Computed values

MnFe3Ni12 (P4/mmm); MEAM (force field); incompressibility: 183 GPa
MnFe7 (P2/m); PET-OMat-S (machine-learned potential); incompressibility: 152 GPa
WMo (Cmme); MACE-MPA-0 (machine-learned potential); incompressibility: 341 GPa
MgCdCuO3 (Cmcm); PET-OMat-S (machine-learned potential); incompressibility: 107 GPa
Al4Te2SeS (Cm); PBE+D3(BJ); incompressibility: 28 GPa
GeSi4C5 (I-4); PBEsol; incompressibility: 214 GPa
rock salt SnS; vdW-DF-cx; incompressibility: 65 GPa; vs experimental value: SnS (Pnma): bulk modulus = 38.68 GPa (polycrystal, 97% dense, ultrasonic speeds)
Cd3SnS4 (Cmmm); PET-OMat-S (machine-learned potential); incompressibility: 63 GPa
L12 TiPt3 (Pm-3m), on the lattice of VPt3; MACE-MPA-0 (machine-learned potential); incompressibility: 271 GPa
SnSi2Ge3 (I-4m2); GFN1-xTB (tight binding); incompressibility: 73 GPa
Ni2AgGe (Fm-3m), on the lattice of Ni2ZnGe; PBEsol; incompressibility: 257 GPa
Sn3N4 (I-43d); PET-MAD-S 1.6 (machine-learned potential); incompressibility: 95 GPa; vs experimental value: Sn3N4 (γ, spinel, Fd-3m): bulk modulus = 149 GPa (equation of state)
fcc Ir (Fm-3m); PW91; incompressibility: 344 GPa; vs experimental value: bulk modulus = 370 GPa (polycrystal, 298 K)
cubic perovskite CsMgF3; PET-MAD-S 1.6 (machine-learned potential); incompressibility: 74 GPa
La2SbF2Cl (P4mm), on the lattice of La2AsF2Cl; r2SCAN; incompressibility: 100 GPa
Zr3Ge3N8 (Imm2); PET-OMat-S+D3(BJ) (machine-learned potential); incompressibility: 177 GPa
CoNi2Sn6 (P-3m1); SevenNet-0 (machine-learned potential); incompressibility: 84 GPa
GePbO2 (P4mm); vdW-DF-cx; incompressibility: 49 GPa
CoMnSSe (R3m); PET-OMat-S (machine-learned potential) (remark: doubtful); incompressibility: 92 GPa
W2MoReS8 (Pmm2); GFN1-xTB (tight binding) (remark: doubtful: it relaxed to a cell whose proportions differ from the given one's by over 8%); incompressibility: 56 GPa
In3GaSe4 (P3m1); PBE+D3(BJ); incompressibility: 27 GPa
WS2 (P6_3/mmc); PBE+D3(BJ); incompressibility: 66 GPa; vs experimental value: bulk modulus = 61 GPa
TaMnZn (Ama2); PET-OMat-S (machine-learned potential); incompressibility: 170 GPa
Cd2SeTe (P3m1); PBE; incompressibility: 39 GPa